DFT results

Within r²SCAN, CdHg$_4$SeTe$_4$ (space group R$\bar{3}$m) is found to have a V/N of 27.3 Å3/atom. Sr$_2$ZrTiO$_6$ (space group Pmm2) was studied in rigid-ion Morse (force field) (remark: doubtful), where its V/N equals 13.3 Å3/atom. Sn$_3$Ge$_3$N$_8$ (space group P$\bar{6}$) was studied in PET-MAD-S 1.6 (machine-learned potential), where its V/N equals 14.3 Å3/atom. MnZnTe$_2$ (space group P$\bar{3}$m1) was studied in PET-OMat-S (machine-learned potential) (remark: not the ground state), where its V/N equals 24.4 Å3/atom. Within PET-MAD-S 1.6 (machine-learned potential), Y$_3$BiO$_4$Se$_2$ (space group Amm2) is found to have a V/N of 17.8 Å3/atom. Within PBEsol, BaSrP4O12 (space group P2/m) is found to have a V/N of 11.4 Å3/atom. Within PBE, Li8MgMn3Ir4 (space group P-42m) is found to have a V/N of 13.7 Å3/atom. Within PET-MAD-S 1.6 (machine-learned potential), AgCuCl$_2$ (space group R3m) (under an applied pressure of 1.5 GPa) is found to have a V/N of 21.5 Å3/atom. BiSbS$_3$ (space group Immm) (under an applied pressure of 2 GPa) was studied in rev-vdW-DF2, where its V/N equals 23.5 Å3/atom. Hf3TiS5Se3 (space group P3m1) was studied in rVV10, where its V/N equals 23.1 Å3/atom. ScAlO$_3$ (space group R32) (+1.2% [0001] uniaxial strain) was studied in PET-OMat-S (machine-learned potential), where its V/N equals 10.4 Å3/atom. Experimentally, unstrained ScAlO3 (Pnma) has a volume of 9.30 Å³/atom (diffraction). Au2P3 (space group C2/m) was studied in r²SCAN, where its V/N equals 19.2 Å3/atom. When it is measured, the volume is 18.77 Å³/atom (diffraction).